| Crystal | Symmetry | Case | lab value | Functional | Remark | Result |
|---|---|---|---|---|---|---|
| YScInN3(010) surface | Pmmn | slab thickness = 11.8 Å | - | SCAN+rVV10 | - | computed minimum direct band gap 1.777 eV |
| ZrCl2I2 | P2/c | neutral copper at an interstitial site (Cu_i), 30-atom simulation cell | - | r2SCAN+D3(BJ)-ATM | doubtful | net spin magnetic moment per cell 1 μ_B |
| CaZrTeO6 | P312 | sulfur replacing oxygen (SO), 1 in every 18 substituted | - | vdW-DF2 | - | computed max. energy gap near E_F 1.855 eV; computed energy gap between occupied and unoccupied states 1.855 eV |
| SrRuTeO6 | P312 | N substituting for O, 1 in 18 | - | N12 | - | net spin magnetic moment per cell 5 μ_B; highest spin moment of any atom 1.454 μ_B |
| ZnS2C2O6F6 | R-3 | two-dimensional structure, 1 layer thick | - | HSEsol | - | computed minimum direct band gap 8.217 eV |
| In2AlPSb2 | P3m1 | - | - | HISS | - | computed max. energy gap near E_F 0.481 eV; computed energy gap between occupied and unoccupied states 0.481 eV |
| Mn3Ni2 | P4/mmm | (101) surface, 10.8 Å film | - | DFT-HSE06 | - | E_vac − E_F 3.49 eV |
| iron(III) arsenate | P-1 | - | FeAsO4 (P21/c): ordered moment = 4.01 μB (for Fe, 4.2 K, time-of-flight neutron powder diffraction) | r2SCAN+rVV10 | - | highest spin moment of any atom 3.941 μ_B |
| lead disulfide | - | (010)-cut slab, thickness ~10 Å, Sn replacing the outermost Pb atoms | - | DFT-HSE06 | - | computed minimum direct band gap 0.990 eV |
| Au3GeSb(010) surface | P-1 | slab thickness = 12.4 Å | - | DFT-HSE06 | - | computed E_gap 0.00 eV |
| Sc3Zn7Ga2(100) surface | C2/m | slab thickness = 8.5 Å | - | DFT-r2SCAN | - | surface energy γ 1.12 J/m^2 |
| Pt4Pd4Bi(100) surface | I4/mmm | slab thickness = 16.9 Å | - | DFT-PBEsol | - | computed E_gap 0.00 eV |
| YCu2Al3 | P6/mmm | zinc replacing aluminum (ZnAl), 1 in every 18 substituted | - | DFT-HSE06 | - | density of states within about 0.4 eV of the Fermi energy 0.212 states/eV per atom |
| Ta8Sn(100) surface | I4/mmm | slab thickness = 19.6 Å | - | DFT-PBEsol | - | density of states within about 0.2 eV of the Fermi energy 1.030 states/eV per atom |
| MgCd3S4 | P-4m2 | - | - | PBEsol+D3 | - | computed max. energy gap near E_F 1.377 eV; computed energy gap between occupied and unoccupied states 1.377 eV |
| ordered Cd0.5Hg0.5Te | P3m1 | antimony replacing mercury (SbHg), 1 in every 9 substituted | - | DFT-HSE06 | - | computed max. energy gap near E_F 0.802 eV; computed energy gap between occupied and unoccupied states 0.000 eV |
| chalcopyrite CdSiSb2(110) surface | - | slab thickness = 4.5 Å | - | TASK | - | computed minimum direct band gap 0.995 eV |
| tetragonal zircon bismuth orthovanadate | - | - | - | DFT-HSE06 | - | computed E_gap 3.72 eV |
| SrNiAl2 | R-3m | - | - | DFT-PBEsol | without LO-TO splitting | maximum zone-center phonon frequency (no LO-TO splitting) 366 cm⁻¹ |
| Zr2TiGa2 | P4/mbm | (100) surface, 3.5 Å film | - | r2SCAN+D3(BJ)-ATM | - | magnetic moment 0.69 μ_B/atom |
| Sr2In4O7N | P1 | dopants far apart | - | r2SCAN+rVV10 | - | computed max. energy gap near E_F 1.070 eV; computed energy gap between occupied and unoccupied states 1.070 eV |
| ordered Mg0.5Zn0.5O | Pmmn | - | - | rigid-ion Morse (force field) | - | arithmetic mean of the Voigt and Reuss shear moduli 106.8 GPa; Young's modulus (Voigt–Reuss–Hill average) 267.3 GPa; Hill-averaged Poisson ratio 0.251; isotropic aggregate V_P 7.685 km/s; shear sound speed (polycrystalline) 4.432 km/s; Debye temperature Θ_D from the average sound velocity 697.0 K |
| RuIrO4(110) surface | I41md | slab thickness = 8.9 Å | - | DFT-PBEsol | - | density of states within about 0.2 eV of the Fermi energy 0.771 states/eV per atom |
| Ti2WNi | P4/mmm | (110) surface, 10.9 Å film | - | r2SCAN+rVV10 | - | density of states within about 0.2 eV of the Fermi energy 1.095 states/eV per atom |